DFT results

revPBE gives BaSrTi2O6 in P4/mmm (-1.2% biaxial strain in the (100) plane) a cell volume per atom of 13 A^3/atom.

SCAN gives rock salt yttrium mononitride in #225 (biaxial ε∥ = +1.6%, (001) plane) a cell volume per atom of 15 A^3/atom. When unstrained YN (Fm-3m) is measured, the volume is 14.65 Å³/atom (diffraction).

PET-OMat-S (machine-learned potential) gives CGeTi2 MAX phase a cell volume per atom of 13 A^3/atom.

DFT (r2SCAN) predicts that SnSi11 in Cm (at 6 GPa) has a cell volume per atom of 21 A^3/atom.